Computed values

formula; space group; case; functional; remark; result; lab value
SnSSe; -; two-dimensional (2D) nanosheet; vdW-DF2; doubtful; E_vac − E_CBM 6.14 eV; -
Hg4SeTe3; P3m1; -; Stillinger-Weber (force field); -; lowest ω_opt(Γ) (< 0 if imaginary) 26.50 cm⁻¹; -
BaPbFeBiO6; No. 216; ferromagnetically ordered; LDA; -; net magnetization 0.30 Bohr magnetons per atom; -
zinc-blende InSb; No. 216; -; PBEsol; -; atomic volume 34.7 Å^3/atom; volume = 33.98 Å³/atom (diffraction)
FePt2Ni; P-6m2; -; EAM (force field); -; "modulus of rigidity (Hill average) 46.60 GPa; modulus of elasticity (Hill average) 130.3 GPa; C11 293.5 GPa; C12 212.2 GPa; C13 159.9 GPa; C33 280.3 GPa"; -
AlNbC2 (aluminum niobium carbide); No. 186; -; WC; -; conduction-band effective mass 0.49 m₀; -
Hf3Nb5N8 (hafnium niobium nitride); No. 42; +3% (001) biaxial strain; PBEsol; doubtful: the average over energy may be far from the value at the Fermi level itself, and can even change the other way; N(E) within ~0.4 eV of E_F 0.336 states/eV per atom; -
InAl2P2Sb; P3m1; -; r2SCAN+D3(BJ)-ATM; -; "C13 37.53 GPa; C33 141.7 GPa; C44 31.80 GPa; Poisson's ratio (Voigt–Reuss–Hill average) 0.275; empirical Vickers hardness estimate 5.651 GPa; speed of sound (longitudinal, polycrystalline) 5.526 km s⁻¹"; -
HfZrN (hafnium zirconium nitride); No. 65; -1.2% (100) biaxial strain; PBE; -; "length of lattice vector a 7.598 Å; b 7.593 Å; lattice parameter c 3.240 Å; density 10.08 g/cm3; average distance from each atom to its closest neighbor 2.243 Å; shortest Zr–neighbor distance in the first coordination shell 2.242 Å"; -
GeSi3; P2/m; +1.6% biaxial strain in the (001) plane; PBEsol; -; "E(ε) − E(0) 6.202 meV atom⁻¹; average in-plane normal stress (+ tensile, − compressive) 2.993 GPa"; -
Rh-Pt compound RhPt; No. 166; +0.8% (0001) biaxial strain; r2SCAN; -; atomic volume 14.7 Å^3/atom; -
C54 TiSi2; No. 70; P = 5 GPa; r2SCAN; -; "maximum distance from Ti to its first-shell neighbors 2.742 Å; volume change -3.143 %"; -
SrMnCoAs2 (strontium manganese cobalt arsenide); No. 119; -0.8% (001) biaxial strain; LDA; -; net magnetization 0.22 Bohr magnetons per atom; -
CoPtNi; Imm2; -0.75% uniaxial strain along [100]; CHGNet 0.3.0 (machine-learned potential); -; atomic volume 12.6 Å^3/atom; -
AlSb; Pa-3; -; PBEsol; -; "density 4.676 g/cm3; average distance from each atom to its closest neighbor 2.645 Å; length of lattice vector a 7.504 Å; d_min(Al–any atom) 2.645 Å"; AlSb (cubic, F-43m): density = 4.26 g/cm³ (298 K)
TiSiO4; No. 65; -; PBE; doubtful; "lowest ω_opt(Γ) (< 0 if imaginary) 25.88 cm⁻¹; direction-averaged optical dielectric constant 5.748"; -